When Sc6Mn3Ni7Ga2 (C2/m) is calculated with DFT-r2SCAN, the bulk modulus is 119 GPa.

When AgFe4F14 (P21/c) is calculated with r2SCAN+U, the largest altermagnetic splitting is 0.29 eV, the mean altermagnetic splitting is 0.101 eV and the lead of the best altermagnetic order over the best other is 7.8 meV per magnetic atom.

We ran r2SCAN+U on LiFeP2O7 (P21) and found that its largest atomic moment is 4.05 μB, its magnetisation is 0.00 T and its lead of parallel spins over the best other order is -13 meV per magnetic atom. Measurements on LiFeP2O7 (P21) find an ordered moment of 4.6 μB (for Fe, at 1.5 K).

We ran DFT-r2SCAN on Co6RhPt (P-6m2) and found that its shear modulus is 80 GPa and its Young's modulus is 215 GPa.

When VSCl (C2/m, #12) is calculated with r2SCAN+rVV10, the shear modulus is 20 GPa and the Young's modulus is 50 GPa.

We ran DFT-HSE06 on Tl2Ti2O7 (Fd-3m, #227) and found that its magnetic moment is 0.00 μB/atom.

We ran r2SCAN+rVV10 on chalcopyrite AuInTe2 and found that its density is 7.18 g/cm³, its energy above competing phases is 41 meV/atom and its cohesive energy is 3.11 eV/atom.

We ran DFT-r2SCAN on Ta2Mn3Fe (P6_3/mmc, #194) (element: Mn) and found that its mean screening shift of Mn 2p3/2 is 0.17 eV.